Calculated properties

orthorhombic CrYO3 (#62) by r2SCAN (remark: not the ground state) => largest local magnetic moment (spin contribution) 2.834 μ_B [experiment: ordered moment = 3 μB (orthorhombic perovskite, for Cr, neutron diffraction)]
tetragonal MoW3O12 (#75), neutral tungsten vacancy (site 3 of 3), 32-site supercell by r2SCAN => largest local magnetic moment (spin contribution) 0.292 μ_B
Zn3Cd2MgO6, (10-10) slab, thickness ≈ 10 Å, indexed as {11-20} in the underlying hexagonal cell, Cu substituted for the outermost Cd by r2SCAN => largest local magnetic moment (spin contribution) 0.597 μ_B
monoclinic Zn2Mg5O7 (#12), neutral magnesium vacancy (site 3 of 3), 42-site supercell by revTPSS => largest local magnetic moment (spin contribution) 0.184 μ_B
4H-MnBaO3 (#194) by PBE (remark: not the ground state) => largest local magnetic moment (spin contribution) 2.702 μ_B [experiment: MnBaO3 (P63cm): ordered moment = 1.31 μB (for Mn, at 1.7 K, by neutron diffraction, on a powder)]
monoclinic ZnMnCl4 (#12), atomically thin sheet, thickness of 2 layers by B3LYP => largest local magnetic moment (spin contribution) 4.471 μ_B
orthorhombic ZnCdMgO3 (#36), nitrogen-on-oxygen substitution (next to 1 Cd, 1 Mg and 2 Zn), with 8.33% nitrogen by PBE (remark: doubtful) => largest local magnetic moment (spin contribution) 0.449 μ_B
cubic BiCoZr (#216), neutral antisite bismuth on the zirconium sublattice, 48-site supercell by PBE => largest local magnetic moment (spin contribution) 0.223 μ_B
β-Si3N4 (#176), neutral interstitial hydrogen atom, 28-site supercell by PBE => largest local magnetic moment (spin contribution) 0.081 μ_B
hexagonal CuNi (11-20) surface (#187), film thickness 7.4 Å by PBE => largest local magnetic moment (spin contribution) 0.521 μ_B
NiAl2O4 (Fd-3m) by HSE06 => largest local magnetic moment (spin contribution) 1.676 μ_B
monoclinic CrLi2O3 (001) surface (#15), film thickness 7.0 Å by PBE+U => largest local magnetic moment (spin contribution) 2.159 μ_B
trigonal BiTeI (#156), neutral antisite iodine on the tellurium sublattice, 27-site supercell by HSE06 => largest local magnetic moment (spin contribution) 0.043 μ_B
tetragonal MnLi2F6 (#136) by PBEsol => largest local magnetic moment (spin contribution) 2.700 μ_B
wurtzite AlN, carbon-on-nitrogen substitution, (0001)-oriented, in-plane biaxial strain of +0.75%, 1 of 18 sites doped by rSCAN => largest local magnetic moment (spin contribution) 0.312 μ_B
cubic PdCs2I6 (#225), neutral cesium vacancy, 36-site supercell by PBE => largest local magnetic moment (spin contribution) 0.045 μ_B
tetragonal NiCo4Fe5 (110) surface (#123), film thickness 5.9 Å by PBEsol => largest local magnetic moment (spin contribution) 2.889 μ_B
hexagonal Cr2SbTe (11-20) surface (#187), film thickness 6.0 Å by HSE06 => largest local magnetic moment (spin contribution) 3.892 μ_B
α-BeI2 (Ibam), B substituting for Be, 10% B by LDA => largest local magnetic moment (spin contribution) 0.247 μ_B
hexagonal MoSSe (#187), scandium-on-molybdenum substitution (next to 6 S), 1 out of 8 by PBE0 => largest local magnetic moment (spin contribution) 0.217 μ_B
monoclinic Al2GeSiO7 (#8), fluorine-on-oxygen substitution (site 5 of 5), with 14.3% fluorine by BLYP (remark: doubtful: differences from other cells or methods may come from unequal k-meshes, smearings or other settings) => largest local magnetic moment (spin contribution) 0.117 μ_B
beta-MnO2 (P42/mnm), (100) surface, 4.5 Å film by PBE (remark: not the ground state) => largest local magnetic moment (spin contribution) 2.424 μ_B
CuAg, (001) slab, ca. 9 Å thick, outermost silver exchanged for nickel by LDA => largest local magnetic moment (spin contribution) 0.001 μ_B
cubic PdCo3Fe4 (#229) by optB86b-vdW => largest local magnetic moment (spin contribution) 2.687 μ_B
rhombohedral Mn3CdLi2O8 (#166) by r2SCAN => largest local magnetic moment (spin contribution) 2.584 μ_B
orthorhombic CrSBr (#59), atomically thin sheet, thickness of 2 layers by SCAN => largest local magnetic moment (spin contribution) 2.984 μ_B
orthorhombic CoMgGeO4 (#74) by r2SCAN => largest local magnetic moment (spin contribution) 2.427 μ_B
tetragonal ReK2ICl5 (#107) by HSE06 => largest local magnetic moment (spin contribution) 2.647 μ_B
tetragonal Ge8CoSi23 (#121) by PW91 (remark: doubtful) => largest local magnetic moment (spin contribution) 0.436 μ_B
rutile SnO2 (P42/mnm), N substituting for O, under -0.8% of biaxial strain in the (001) plane, 1 in 16 by PBEsol (remark: doubtful) => largest local magnetic moment (spin contribution) 0.573 μ_B
LiNbO3-type SnMnO3 by PW91 => largest local magnetic moment (spin contribution) 4.302 μ_B
monoclinic SnGeSiN4 (#6), neutral germanium vacancy (site 1 of 2), 28-site supercell by rSCAN => largest local magnetic moment (spin contribution) 0.645 μ_B